Computed values

When Sc4Ir2Si [R-3m, No. 166] is calculated with HSE06 (remark: doubtful: it includes the strain energy of another functional's geometry), the formation energy is -0.92 eV/atom.
When a (100) slab of CaNiPN (~7 Å thick, indexed on the ordered crystal's axes, outermost Ca replaced by Pb) is calculated with PBEsol+DMFT, the largest lasting moment of a d shell in the paramagnet is 0.034 μB, the largest instantaneous moment of a d shell is 0.807 μB and the mass enhancement of the quasiparticles is 1.038.
We ran RS-DDH on the point defect Ti_Bi (7-fold site) in Bi2OSF2 [Pmc2_1, No. 26] (sublattice concentration 1/8) and found that its calculated widest gap near the Fermi level is 1.852 eV, its calculated gap between filled and empty levels is 1.181 eV, its net spin moment of the cell is 1 μB and its largest spin moment on one atom is 0.357 μB.
When the neutral point defect Ba_i in Ba2Pt6BSb [R-3m, No. 166] (30-atom supercell) is calculated with r2SCAN, the density of states within about 0.4 eV of the Fermi level is 0.363 states/eV per atom.
We ran r2SCAN on the tetragonal rutile VO2 (101) surface (9.5 Å slab) and found that its mean distance to the nearest neighbour is 1.771 Å, its distance between the film's outermost nuclei is 8.672 Å and its shortest distance between two atoms is 1.666 Å.
When SrMgZnAuGa2 [C2/m, No. 12] is calculated with r2SCAN, the volume is 21.0 Å³/atom.
We ran PBEsol on the point defect Si_Ge in Fe3Ge [Pm-3m, No. 221] (doped with 12.5% silicon) and found that its lattice constant a is 3.590 Å, its mean distance from the doped site to its 12 nearest neighbours is 2.518 Å and its change in volume per atom is -0.598 %.
When the point defect B_C in Hf4AuZnC2 [P-6m2, No. 187] (sublattice concentration 1/8) is calculated with r2SCAN, the density of states within about 0.4 eV of the Fermi level is 0.566 states/eV per atom.
We ran HSE06 on the CaMnF6 (001) surface [Fm-3m, No. 225] (12.1 Å slab) and found that its largest spin moment on one atom is 2.861 μB.
We ran MACE-MPA-0 (machine-learned potential) on La2FeGaC [P4/mmm, No. 123] and found that its elastic constant C44 is 27.11 GPa, its Poisson's ratio (Hill average) is 0.316, its longitudinal speed of sound in a polycrystal is 4.198 km/s, its transverse speed of sound in a polycrystal is 2.178 km/s and its elastic Debye temperature is 262.9 K.
We ran PBEsol on the point defect Si_Ge (site 2 of 2) in HfGe3O8 [P2/m, No. 10] (sublattice concentration 1/12) (remark: doubtful: two programs disagree under PBEsol) and found that its substitution energy is -2.67 eV.
When the Mn2Ge (001) surface [I4/mmm, No. 139] (6.1 Å slab) is calculated with HSE06, the calculated band gap is 0.00 eV.
When the Sr2Sn3O8 (110) surface [C2/m, No. 12] (11.1 Å slab) is calculated with HSE06, the mean distance to the nearest neighbour is 2.085 Å, the distance between the film's outermost nuclei is 9.548 Å and the shortest distance between two atoms is 1.913 Å.
We ran r2SCAN on a neutral W-on-Na antisite (site 2 of 3) in Na3LiWO5 [P-1] (40-atom cell) and found that its net spin moment of the cell is 1 μB.
When Na2TeI6 [R-3, No. 148] is calculated with PBEsol+D3, the volume is 35.8 Å³/atom.
We ran PBEsol on Ni substituting for V in ZnV2O4 [I41/amd] (1 in 8) (remark: not the ground state) and found that its density of states within about 0.4 eV of the Fermi level is 0.629 states/eV per atom, its spin polarisation near the Fermi level is 70.11 %, its net spin moment of the cell is 14.81 μB and its largest spin moment on one atom is 1.548 μB.
When the point defect Sn_Al (next to 4 P) in ordered Ga0.6Al0.4P0.8Sb0.2 [Cm, No. 8] (sublattice concentration 1/6) is calculated with LDA (remark: doubtful: it includes the strain energy of another functional's geometry), the substitution energy is 1.95 eV.
When the ordered Zr0.5Ti0.5O2 (010) surface [P2/c, No. 13] (10.2 Å slab) is calculated with PBEsol+U, the calculated smallest direct gap is 3.524 eV. Measurements on bulk Zr0.5Ti0.5O2 (alloy, Pbcn) find a band gap of 3.65 eV (diffuse reflectance at room temperature).
We ran r2SCAN+D3(BJ) on a neutral S vacancy (site 1 of 4) in W3VS4Se4 [P3m1] (36-atom cell) and found that its mean outward shift of the defect site's first shell of neighbours is -0.038 Å and its largest shift of a host atom is 0.038 Å.
We ran optPBE-vdW on the neutral point defect Cl_i in YbBi2O4Cl [P4/mmm, No. 123] (32-atom supercell) (remark: doubtful: the average over energy may be far from the value at the Fermi level itself, and can even change the other way) and found that its density of states within about 0.4 eV of the Fermi level is 0.497 states/eV per atom.
We ran LDA on a (001) slab of TiTaSn (about 7 Å thick, with lead in place of the outermost tin) and found that its density of states within about 0.2 eV of the Fermi level is 0.730 states/eV per atom.
We ran HSE06 on the neutral point defect Vac_O (next to 2 Ti) in BaTiO3 [Amm2, No. 38] (30-atom supercell) and found that its calculated widest gap near the Fermi level is 2.307 eV, its calculated gap between filled and empty levels is 0.000 eV, its net spin moment of the cell is 2 μB and its largest spin moment on one atom is 0.370 μB. When undoped BaTiO3 (P4mm) is measured, the band gap is 3.1 eV (bulk).
When the Ta4InSe4S4 (001) surface [F-43m, No. 216] (5.2 Å slab) is calculated with r2SCAN, the surface energy is 0.42 J/m2.
We ran LDA on the point defect Cd_In in Mg7In2Ga2 [C2/m, No. 12] (sublattice concentration 1/6) and found that its density of states within about 0.4 eV of the Fermi level is 0.352 states/eV per atom.